Simulation summary

1. caesium silver bismuth bromide double perovskite: HSE06+D3 (remark: without LO-TO splitting) highest optical phonon frequency at Γ 187 cm⁻¹; vs measured: highest zone-centre phonon = 177.3 cm⁻¹ (single crystal, multi-wavelength Raman spectroscopy)